Calculated properties

zinc-blende CdSe [F-43m]
functional: DFT-r2SCAN
atomic volume: 28.8 Å3/atom
experiment: CdSe (P63mc): volume = 28.05 Å³/atom (diffraction)

InGa4P3Sb2 [R3m], (0001)-plane biaxial strain: +3%
functional: DFT-r2SCAN
atomic volume: 25.9 Å3/atom

BaRh2GeAs [I4mm], (001)-plane biaxial strain: -1.5%
functional: DFT-HSE06
atomic volume: 21.1 Å3/atom

CsAu [P-6m2]
functional: MS1
atomic volume: 50.6 Å3/atom
experiment: CsAu (Pm-3m): volume = 38.60 Å³/atom (293 K, diffraction)